Computed values

Task: estimate the MACE-MPA-0 (machine-learned potential) result for the (11-20) face of NiAs-type nickel bismuthide (film thickness 4.1 Å).
Answer: surface energy 0.59 J/m²

Q: What does LAK give for an ultrathin sheet of In6Se5S (remark: doubtful)?
A: The ionization energy is 6.42 eV.

Q: What does r2SCAN give for the (110) face of ordered Sc0.5In0.5N [P4/mmm] (film thickness 6.8 Å)?
A: The electron affinity is 3.75 eV.

Q: What does PET-OMat-S (machine-learned potential) give for a neutral Ga vacancy in GaAlO3 [R32] (40-atom cell, from the pure elements)?
A: The formation energy is 8.30 eV.

Q: What does r2SCAN+rVV10 give for the (110) surface of PbTe [Fm-3m] (13.5 Å film)?
A: The surface energy is 0.44 J/m².

Task: estimate the PBE+D3(BJ) result for an ultrathin sheet of magnesium zinc chloride (Mg2ZnCl6) [C2/m] (layer count 1).
Answer: theoretical smallest direct gap 5.124 eV

Task: estimate the LDA result for a sheet of TiPtSe2Te2 (remark: doubtful).
Answer: ionization energy 5.02 eV

Q: What does PBE give for O substituting for C in Mo3CP2 [R32] (1 in 4) (remark: doubtful: it includes the strain energy of another functional's geometry)?
A: The substitution energy is -1.11 eV.

Task: estimate the PBEsol result for the (11-20) face of ordered Ta0.5Nb0.5C [R-3m] (film thickness 4.7 Å).
Answer: mean distance to the nearest neighbour 2.161 Å, distance between the film's outermost nuclei 3.157 Å and shortest distance between two atoms 2.108 Å

Task: estimate the LDA result for the (11-20) surface of In2PAs [R3m] (4.2 Å film).
Answer: ionization energy 5.33 eV

Q: What does PBEsol give for ordered Hf0.5Zr0.5SnS4 [C222]?
A: The formation energy is -0.81 eV per atom.

Q: What does HSE06@PBE give for ordered Ge0.25Si0.75O2 [C2]?
A: The theoretical widest gap near the Fermi level is 6.727 eV and the theoretical gap between filled and empty levels is 6.727 eV.

Task: estimate the PBE+D3(BJ) result for beta-zirconium nitride chloride.
Answer: lattice constant a 3.602 Å and lattice constant c 27.52 Å
Experimentally, it has a = 3.605, c = 27.672 Å (single crystal, single-crystal X-ray diffraction).

Task: estimate the MACE-MPA-0 (machine-learned potential) result for Cu6Te2SSe3 [P3m1].
Answer: formation energy -0.10 eV per atom

Task: estimate the PBE result for a neutral Zn vacancy (site 1 of 3) in 9R-zinc sulfide [R3m] (in the sulfur-rich limit, using a cell of 24 atoms).
Answer: formation energy 2.42 eV

Q: What does PBEsol give for the (010) face of ordered Sn0.5Si0.5O2 [Cmmm] (film thickness 12.9 Å)?
A: The theoretical band gap is 1.49 eV.

Task: estimate the HSEsol result for a neutral O vacancy (site 2 of 2) in zinc iron hafnium oxide (ZnFe2HfO6) [R3] (supercell of 40 atoms) (remark: doubtful).
Answer: theoretical widest gap near the Fermi level 1.153 eV

Q: What does r2SCAN give for ordered BaHf0.75Zr0.25S3 [P-1]?
A: The volume is 24.7 Å³ per atom.

Q: What does PET-MAD-S 1.6+D3(BJ) (machine-learned potential) give for Sn3S5Se [Cm]?
A: The bulk modulus is 39 GPa.

Q: What does PBEsol give for a neutral O vacancy (next to 1 Ir and 2 Ti) in titanium iridium oxide (TiIrO4) [Cmmm] (24-site supercell, all Δμ = 0 relative to the elemental phases)?
A: The formation energy is 3.75 eV.

Task: estimate the SevenNet-0 (machine-learned potential) result for A15 trivanadium silicide [Pm-3n].
Answer: formation energy -0.47 eV per atom
Experimentally, it has a formation enthalpy of -37 kcal/mol, or -0.401 eV/atom (A15, 298 K).

Q: What does PBEsol give for ordered Sn0.25Si0.75 [R3m] ((0001) biaxial strain ε = +3% (a {111} plane of the underlying cubic structure))?
A: The lattice constant a is 4.156 Å and the lattice constant c is 19.59 Å.

Q: What does MACE-MPA-0 (machine-learned potential) give for In3As2Sb [P3m1]?
A: The volume is 31.9 Å³ per atom.

Q: What does optB88-vdW give for the (001) surface of beta-Ag2Te [P21/c] (15.2 Å film)?
A: The work function is 4.38 eV.